With DFT-LDA, we obtain for Cu2La (space group P6/mmm) (+1.6% uniaxial strain along [0001]) a volume of 19.3 Å³/atom. As measured, unstrained Cu2La (P6/mmm) has a volume of 20.81 Å³/atom (diffraction).